First-principles data

Formula & Space group & Case & Method & Remark & Result & experimental value \\
\hline
ordered Mg0.5Zn0.5O & R-3m, no. 166 & under biaxial strain of -1% in the (0001) plane & revPBE+D3(BJ) & - & calculated min. direct gap 3.071 eV & Mg0.5Zn0.5O (alloy, P63mc): band gap 4.5 eV (film) \\
HfPtSe2Te2 & - & atomically thin sheet, isotropic in-plane strain of +1.5% & DFT-LDA & doubtful & ionization potential 5.09 eV & - \\